Simulation summary

Task: estimate the PBEsol result for MnFe$_{2}$Pt$_{2}$Pd$_{5}$ (P4mm).
Answer: calculated bandgap 0.00 eV

Q: What does HSE06 give for LiLa$_{2}$O$_{3}$H (Immm)?
A: The calculated bandgap is 3.18 eV.

Q: What does LDA give for In$_{2}$Ga$_{2}$N$_{3}$As (P3m1) (uniaxial [0001] strain of +1.6%)?
A: The calculated bandgap is 0.00 eV.

Task: estimate the PBEsol result for BaSnO$_{3}$ (R-3).
Answer: calculated bandgap 2.81 eV
In experiments on BaSnO3 (perovskite, Pm-3m), the band gap is 3.1 eV.

Q: What does SCAN0 give for C8H12N4 (P-1) (+2.4% uniaxial strain along [001], other dimensions held)?
A: The calculated bandgap is 5.88 eV.

Task: estimate the r2SCAN result for Ta$_{2}$NbN$_{3}$ (P-6) ((0001) plane strained biaxially by +1.5%, remaining dimensions unchanged).
Answer: calculated bandgap 0.00 eV

Task: estimate the HSE06 result for SnGeO$_{3}$ (R-3) (uniaxial [11-20] strain of +2%).
Answer: calculated bandgap 2.79 eV

Q: What does LDA give for VP4 (C2/c) (+1.5% biaxial strain in the (100) plane)?
A: The calculated bandgap is 0.00 eV.

Task: estimate the B1WC result for Be$_{2}$Zn$_{2}$STe$_{3}$ (Pmm2) (at a pressure of 0.5 GPa).
Answer: calculated bandgap 2.36 eV

Task: estimate the r2SCAN result for Ag$_{2}$CuS$_{2}$ (P2$_{1}$/c) (at a pressure of 8 GPa).
Answer: calculated bandgap 0.00 eV

Q: What does AM05 give for Ni7Sn (P-6m2)?
A: The calculated bandgap is 0.00 eV.

Q: What does HSE06+D3 give for 1T-HfSe$_{2}$ (uniaxial [0001] strain of -1.5%)?
A: The calculated bandgap is 1.14 eV.
As measured, unstrained HfSe2 (P-3m1) has a band gap of 1.1 eV.

Q: What does PBEsol give for PtNi$_{4}$Al$_{5}$ (P4/m) ((001) plane strained biaxially by -3%, remaining dimensions unchanged)?
A: The calculated bandgap is 0.00 eV.

Task: estimate the HISS+SOC result for AlGa4NP4 (R3m) (on the lattice of AlGa4NAs4).
Answer: calculated bandgap 1.03 eV

Task: estimate the r2SCAN result for Pb$_{6}$SiGeO$_{2}$ (P4/mmm).
Answer: calculated bandgap 0.00 eV

Q: What does DD-PBE0 give for C$_{2}$H$_{5}$N$_{7}$O$_{4}$ (P2$_{1}$/c) (at a pressure of 0.5 GPa)?
A: The calculated bandgap is 4.63 eV.

Q: What does r2SCAN give for Si$_{7}$C (Pm) ((100)-plane biaxial strain: +2%)?
A: The calculated bandgap is 0.00 eV.

Task: estimate the LDA result for C$_{2}$N$_{2}$ (Pbca).
Answer: calculated bandgap 4.76 eV

Q: What does LDA give for C$_{3}$H$_{9}$ISn (P2$_{1}$/m)?
A: The calculated bandgap is 3.51 eV.

Q: What does r2SCAN give for Sn$_{2}$Cu$_{5}$S$_{7}$ (C2) ((100)-plane biaxial strain: +1.2%)?
A: The calculated bandgap is 0.00 eV.
As measured, Sn2Cu5S7 (C2) has an optical gap of 1.45 eV (film, 298 K, slight Cu2-xS impurity, Tauc plot).

Task: estimate the HSE06 result for Ca$_{2}$Si$_{3}$O$_{8}$ (C2/m).
Answer: calculated bandgap 6.31 eV

Q: What does HSE06 give for Li2O (Pnma) (+1.5% biaxial strain in the (100) plane)?
A: The calculated bandgap is 7.20 eV.
Experimentally, unstrained Li2O (Fm-3m) has a band gap of 8.0 eV (single crystal).

Q: What does BLYP give for Ba$_{2}$Mg$_{6}$GaSi$_{2}$ (Cm)?
A: The calculated bandgap is 0.00 eV.

Q: What does r²SCAN+SOC give for Ba2ZnAl (Imm2)?
A: The calculated bandgap is 0.00 eV.